Simulation summary

Er2Ba3P4S16 (Pbcn, no. 60); PBE+D3; volume 24.1 Å³ per atom [measured: volume = 24.56 Å³/atom (293 K, diffraction)]